DFT results

GW (G₀W₀@PBE) run on NaI [Fm-3m] finished: theoretical smallest direct gap = 5.637 eV; vs expt.: band gap 5.9 eV (rock salt, mostly low-temperature values)
r²SCAN run on zirconium titanium nitride (ZrTi2N3) [P-3m1, no. 164] finished: density of states within about 0.2 eV of the Fermi level = 0.358 states/eV per atom
PET-OMAD-S (machine-learned potential) run on ordered PbSe0.25S0.75 [Pm-3m, no. 221] finished: shear modulus (Hill average) = 24.62 GPa, Young's modulus (Hill average) = 63.99 GPa, highest zone-centre vibration of the computed cell = 100.6 cm⁻¹, energy of mixing from PbSe and PbS in the Fm-3m structure = 8.498 meV/atom, Poisson's ratio (Hill average) = 0.300, longitudinal speed of sound in a polycrystal = 3.304 km/s
PET-OMAD-S (machine-learned potential) run on rock-salt lanthanum monosulphide [Fm-3m, no. 225] finished: volume = 24.7 Å³/atom; vs expt.: volume 25.08 Å³/atom (diffraction)
PBE run on hcp Ag [P63/mmc], +1% biaxial strain in the (0001) plane, other dimensions held finished: density of states within about 0.2 eV of the Fermi level = 0.295 states/eV per atom, mean Fermi velocity = 13.07 10⁵ m/s, Drude plasma energy (mean over directions) = 8.811 eV, Drude plasma energy (in the basal plane) = 8.786 eV, Drude plasma energy (along c) = 8.863 eV, resistivity times mean free path, ρλ (mean over directions) = 8.735 10⁻¹⁶ Ω m²; vs expt.: unstrained Ag (Fm-3m): plasma energy 9.2 eV (Drude plasma energy), plasma energy 9 eV (approximate, Drude plasma energy)
GW (G₀W₀@PBEsol) run on griceite (lithium fluoride), under 3 GPa finished: theoretical band gap = 13.86 eV; vs expt.: LiF (Fm-3m) at ambient pressure: band gap 13.7 eV (single crystal, optical absorption)
MACE-MPA-0 (machine-learned potential) run on lutetium cadmium germanide (LuCdGe) [P6_3mc, no. 186] (remark: doubtful: it relaxed to a cell whose proportions differ from the given one's by over 8%; without LO-TO splitting) finished: highest zone-center phonon frequency = 198 cm-1
PBEsol run on Ag2Cd [R-3m] finished: resistivity times mean free path, ρλ (along c) = 9.647 10⁻¹⁶ Ω m²
PBEsol run on magnesium germanium nitride [P3m1, no. 156], (0001) plane strained biaxially by -1.5% finished: elastic constant C33 = 301.8 GPa, elastic constant C44 = 50.26 GPa, energy relative to the unstrained cell = 5.789 meV/atom, mean in-plane stress, positive in tension = -5.060 GPa, Poisson's ratio (Hill average) = 0.294, longitudinal speed of sound in a polycrystal = 7.493 km/s
PET-OMat-S (machine-learned potential) run on α-copper(I) gallium oxide finished: volume = 11.4 Å³/atom; vs expt.: volume 11.32 Å³/atom (diffraction)
PBE+U run on magnesium zinc oxide (MgZn2O3) [I-4m2, no. 119] finished: theoretical band gap = 1.93 eV; vs expt.: MgZn2O3 (alloy, P63mc): band gap 3.99 eV (film, optical transmission)
SevenNet-l3i5+D3(BJ) (machine-learned potential) run on 2H-stannic sulfide [P-3m1, no. 164], uniaxial strain ∥ [1-100]: -0.75% finished: energy relative to the unstrained cell = 0.392 meV/atom, uniaxial stress, positive in tension = -0.747 GPa
PBEsol run on chalcopyrite zinc germanium diphosphide [I-42d, no. 122] finished: volume = 19.7 Å³/atom; vs expt.: volume 20.05 Å³/atom (diffraction)
LDA run on titanium trialuminide [Fmmm, no. 69] finished: density of states within about 0.4 eV of the Fermi level = 0.456 states/eV per atom
mBJ run on ZnCS3 [R-3c, no. 167] finished: mean electron effective mass = 0.58 m_e
revPBE run on rock-salt strontium monosulfide finished: theoretical band gap = 2.68 eV; vs expt.: band gap 4.1 eV (298 K)
PBE run on yttrium zirconium boride (YZr3B8) [P6/mmm, no. 191] finished: formation energy = -0.90 eV/atom
r²SCAN run on Cr3Si-type Nb3Sb, uniaxial strain ∥ [001]: -2.4% (remark: doubtful) finished: density of states within about 0.2 eV of the Fermi level = 0.428 states/eV per atom
PBEsol run on TiSiC2 [P-4m2, no. 115], (110) plane strained biaxially by +1% finished: bulk modulus = 185 GPa
PET-OMAD-S (machine-learned potential) run on cubic Laves phase SrRh2 finished: volume = 18.4 Å³/atom
PET-OMat-S (machine-learned potential) run on ordered AlAs0.5Sb0.5 [P-4m2, no. 115] finished: volume = 26.8 Å³/atom
PBEsol run on vanadium molybdenum silicide (VMoSi) [F-43m, no. 216], with the lattice vectors of VCoSi finished: mean Fermi velocity = 3.327 10⁵ m/s, spin polarisation near the Fermi level = 28.25 %, largest spin moment on one atom = 0.865 μB
PBEsol run on zinc-blende aluminum monophosphide [F-43m, no. 216], (001) plane strained biaxially by +1.5% finished: density = 2.321 g/cm³, mean distance to the nearest neighbour = 2.380 Å, shortest distance from P to its first shell of neighbours = 2.380 Å, longest distance from P to its first shell of neighbours = 2.380 Å, strain normal to the (001) plane = -1.580 %; vs expt.: unstrained AlP (F-43m): density 2.38 g/cm³ (298 K)
GFN1-xTB (tight binding) run on ordered CuBr0.5Cl0.5 [P-4m2, no. 115] finished: volume = 22.6 Å³/atom